orthorhombic TaKRb₂Se₄ (space group Fddd, orthorhombic) by DFT (r2SCAN) -> average volume per atom 39.4 Å³ per atom
LiH6AsO6 (space group P1) by r2SCAN+rVV10 -> average volume per atom 7.1 Å³ per atom
tetragonal Na₄SiSe₄ (space group I-42m, tetragonal) by DFT (r2SCAN) -> average volume per atom 27.8 Å³ per atom; vs experiment: Na4SiSe4 (Pnma): volume 25.83 Å³/atom (294 K, diffraction)
rhombohedral NaBiS₂ (sodium bismuth sulfide) (space group R-3m, rhombohedral) by DFT (PBE) -> average volume per atom 24.5 Å³ per atom
trigonal Ta₆CN₂ (space group P312, trigonal) by DFT (r2SCAN) -> average volume per atom 13.4 Å³ per atom
rhombohedral Fe₃LaCa₂O₈ (space group R-3m, rhombohedral) by r2SCAN+U -> average volume per atom 13.6 Å³ per atom
hexagonal VTiLuB₆ (space group P6/mmm, hexagonal) by DFT (r2SCAN) -> average volume per atom 9.0 Å³ per atom
beta1-ZnNi by DFT (PBE) -> average volume per atom 12.1 Å³ per atom; vs experiment: volume 12.19 Å³/atom (diffraction)
rhombohedral LuCs₃Br₆ (space group R-3, rhombohedral) by r2SCAN0 -> average volume per atom 44.0 Å³ per atom
monoclinic TiThO₄ (space group P2₁/c, monoclinic) by DFT (r2SCAN) -> average volume per atom 12.6 Å³ per atom
BeF2 (space group C2/c) by DFT (r2SCAN) -> average volume per atom 10.8 Å³ per atom; vs experiment: BeF2 (P6222): volume 12.43 Å³/atom (diffraction)
rhombohedral WMnMg₂O₆ (space group R3, rhombohedral) by hybrid DFT (HSE06) -> average volume per atom 10.9 Å³ per atom
cubic Cs₃As (caesium arsenide) (space group Pm-3m, cubic) by r2SCAN+rVV10 -> average volume per atom 42.2 Å³ per atom; vs experiment: Cs3As (P63cm): volume 46.77 Å³/atom (293 K, diffraction)
CdAuI3 (space group I4122) by DFT (PBE) -> average volume per atom 140.9 Å³ per atom
orthorhombic CrCs₂Se₂ (space group Cmcm, orthorhombic) by DFT (PBE) -> average volume per atom 37.3 Å³ per atom
rhombohedral Sc₃LuO₆ (space group R3, rhombohedral) by DFT (r2SCAN) -> average volume per atom 12.1 Å³ per atom
VSbO3 (space group R-3) by DFT (r2SCAN) -> average volume per atom 15.6 Å³ per atom
tetragonal V₂Na₂P₂O (space group I4/mmm, tetragonal) by r2SCAN+rVV10 -> average volume per atom 16.0 Å³ per atom
orthorhombic VAlCsF₆ (space group Imma, orthorhombic) by r2SCAN+U -> average volume per atom 14.8 Å³ per atom
hexagonal PdLaH₃ (space group P-6m2, hexagonal) by DFT (r2SCAN) -> average volume per atom 14.0 Å³ per atom
hexagonal CoCa₆P₄ (space group P6₃mc, hexagonal) by DFT (r2SCAN) -> average volume per atom 23.2 Å³ per atom
Ca2TaN3 (space group C2/m) by DFT (PBE) -> average volume per atom 13.0 Å³ per atom
monoclinic AgTe₃ (space group P2₁/c, monoclinic) by DFT (r2SCAN) -> average volume per atom 32.3 Å³ per atom; vs experiment: AgTe3 (R3m): volume 28.44 Å³/atom (diffraction)
orthorhombic Li₂GeO₃ (lithium metagermanate) (space group Imm2, orthorhombic) by DFT (r2SCAN) -> average volume per atom 10.4 Å³ per atom; vs experiment: Li2GeO3 (Cmc21): volume 10.66 Å³/atom (diffraction)
ScTi6Cl14 (space group P1) by r2SCAN+U+rVV10 -> average volume per atom 22.8 Å³ per atom
trigonal RuMnLaO₆ (space group P312, trigonal) by DFT (r2SCAN) -> average volume per atom 12.8 Å³ per atom
RbLiMn2P2 (space group P4/nmm) by r2SCAN+rVV10 -> average volume per atom 19.9 Å³ per atom
tetragonal Al₄Cu₄Mn₄Y (space group I4/mmm, tetragonal) by DFT (r2SCAN) -> average volume per atom 15.0 Å³ per atom
triclinic MnNaB₂O₅ (space group P-1, triclinic) by r2SCAN+U -> average volume per atom 10.4 Å³ per atom
LiFeTiO4 (space group P4122) by r2SCAN+U -> average volume per atom 10.3 Å³ per atom
rhombohedral ZnMgLi₂P₂ (space group R3m, rhombohedral) by hybrid DFT (HSE06) -> average volume per atom 16.8 Å³ per atom
PdPS (space group C2/c) by HSEsol -> average volume per atom 18.1 Å³ per atom